Simulation summary

| Compound | Symmetry | System | Method | Remark | Result | measured |
|---|---|---|---|---|---|---|
| Cd₃Cl₃P | Pm | - | WC | - | formation energy -0.73 eV atom⁻¹ | - |
| In₂Te₃ | I4₁md | - | r2SCAN | - | average volume per atom 42.4 Å3/atom | In2Te3 (F-43m): volume 35.18 Å³/atom (diffraction) |
| La2SbTe | R3m | - | vdW-DF-cx | - | average volume per atom 33.8 Å3/atom | - |
| FeInF6 | R-3 | - | HSE06 | not the ground state | formation energy -2.67 eV atom⁻¹ | - |
| MgOSe | P2₁3 | - | r2SCAN | - | directionally averaged hole effective mass (harmonic mean) 1.303 m0; Hill-averaged shear modulus GH 48.89 GPa; Young's modulus (Voigt–Reuss–Hill average) 123.2 GPa; max. Γ phonon freq. (computed cell) 560.5 cm^-1; Poisson's ratio (Voigt–Reuss–Hill average) 0.260; polycrystalline longitudinal elastic wave velocity vl 5.825 km/s | - |
| Au₂CaGa₃ | P6/mmm | - | WC | - | DOS within ~0.2 eV of EF 0.312 states/eV per atom | - |
| Cl₄Cs₂F₂Mn | I4/mmm | - | HSE06 | - | a-axis lattice constant 7.119 Å; unit-cell edge length c 10.38 Å; mass per unit volume 3.160 g/cm^3; average nearest-neighbor distance ⟨dNN⟩ 2.420 Å; average distance from Cs to its 12 nearest neighbors 3.631 Å | - |
| CGe₂Si₂Zr | Imm2 | (100) in-plane biaxial strain of +3% | HISS | - | DOS within ~0.2 eV of EF 0.306 states/eV per atom; avg. in-plane stress (+ = tension) 4.990 GPa | - |
| S₃Sc₂ | R3̄ | at a pressure of 0.5 GPa | HSE06 | - | computed VBM–CBM gap 2.43 eV | S3Sc2 (Fddd) at ambient pressure: band gap 2.8 eV |
| Fe₃Nb₂Sn₂ | R3m | - | HSE06 | - | computed direct gap Eg,dir 1.425 eV; directionally averaged hole effective mass (harmonic mean) 1.495 m0 | - |
| Li2Nb2Se3O | P3m1 | - | MACE-MPA-0 (machine-learned potential) | without LO-TO splitting | highest phonon wavenumber at q = 0 (without LO–TO splitting) 419 cm^-1 | - |
| Al₂Ga₃In₃N₈ | R3m | - | HISS+SOC | - | computed VBM–CBM gap 2.08 eV | - |
| F₆LiRb₂Sc | Fm3̄m | constrained to the Rb₂LiGaF₆ lattice | LDA | - | computed VBM–CBM gap 6.85 eV | - |
| half-Heusler FeNbSb | - | (001) in-plane biaxial strain of -3% | MGGAC | - | computed VBM–CBM gap 0.69 eV | unstrained FeNbSb (F-43m): band gap 0.51 eV (at an unstated temperature, from high-temperature transport measurements) |
| NO₂TiY | I2₁2₁2₁ | - | MACE-MPA-0 (machine-learned potential) | - | wavenumber of the lowest-lying optical phonon at the Brillouin zone centre (negative if imaginary) 37.26 cm^-1 | - |
| TiSTe | P-6m2 | - | r2SCAN+rVV10 | - | magnetization M 0.02 μ_B/atom | - |
| AsBi₂N | P4/mmm | - | PET-OMat-S (machine-learned potential) | - | C44 23.08 GPa; Poisson's ratio (Voigt–Reuss–Hill average) 0.307; polycrystalline longitudinal elastic wave velocity vl 3.882 km/s; aggregate shear-wave velocity VS 2.050 km/s; ΘD (elastic) 241.2 K | - |
| AgBr₆Cs₂Lu | Fm3̄m | - | HSE06 | - | average volume per atom 35.8 Å3/atom | - |
| NTa₂Ti | P4/nmm | - | r2SCAN | - | e-ph resistivity at room temperature (I ∥ ab) 21.46 μΩ·cm; ρc (phonon-limited, 300 K) 70.37 μΩ·cm; dimensionless electron–phonon coupling λel-ph 0.495; conduction-electron mean free path at room temperature 4.749 nm | - |
| CuTeY₂ | R3m | - | LDA | - | DOS within ~0.2 eV of EF 0.811 states/eV per atom; average band velocity magnitude at EF 2.731 10⁵ m/s | - |
| Li4CaP2 | R-3m | - | r2SCAN | - | average volume per atom 16.5 Å3/atom | - |
| AsFe₂LaSb | Cmcm | - | PBEsol+SOC | - | magnetization M 0.71 μ_B/atom | - |
| CdPb3SeTe3 | R3m | - | HSE06 | - | computed direct gap Eg,dir 1.120 eV | - |
| BaClF | P4/nmm | constrained to the EuFCl lattice | DD-PBE0 | - | computed direct gap Eg,dir 7.315 eV | - |
| MgCdHg2SeTe3 | Cm | - | MACE-MPA-0+D3(BJ) (machine-learned potential) | - | compression modulus 40 GPa | - |
| FeO | P4₂/mmc | constrained to the CuO lattice | PBEsol | - | DOS within ~0.2 eV of EF 1.142 states/eV per atom; average band velocity magnitude at EF 1.678 10⁵ m/s; spin polarization near EF -58.45 %; max. atomic spin moment ms 2.229 μB | FeO (Fm-3m): ordered moment 4.03 μB (for Fe, for the composition Fe₀.₉₉O, at 8 K, by neutron diffraction, on a powder) |
| Au₂Ni₃Sn₂ | R3̄m | - | HSE06 | - | computed VBM–CBM gap 0.00 eV | - |
| AgLaNaY | P4mm | - | PET-OMat-S (machine-learned potential) | - | wavenumber of the lowest-lying optical phonon at the Brillouin zone centre (negative if imaginary) 65.73 cm^-1 | - |
| Al₂CdO₄ | Pnma | - | r2SCAN+D3(BJ) | - | formation energy -2.72 eV atom⁻¹ | Al2CdO4 (phase not stated): formation enthalpy -1919 kJ/mol (298 K) |
| GeMg₄O₈Zn₂ | I4/mmm | - | rigid-ion Morse (force field) | - | Hill-averaged shear modulus GH 87.89 GPa; Young's modulus (Voigt–Reuss–Hill average) 220.9 GPa; max. Γ phonon freq. (computed cell) 811.5 cm^-1; E_mix (ref. Mg₆GeO₈ and Zn₆GeO₈, both Fm3̄m) 2.143 meV/atom; Poisson's ratio (Voigt–Reuss–Hill average) 0.257; polycrystalline longitudinal elastic wave velocity vl 7.522 km/s | - |
| MgO₄Sr | C2 | - | r2SCAN+D3(BJ)-ATM | - | wavenumber of the lowest-lying optical phonon at the Brillouin zone centre (negative if imaginary) 151.8 cm^-1; mean high-frequency relative permittivity 3.136; isotropically averaged refractive index n(λ → ∞) 1.771 | - |
| Cu₆NSi₂ | Fm3̄m | - | BLYP | doubtful | DOS within ~0.2 eV of EF 0.390 states/eV per atom | - |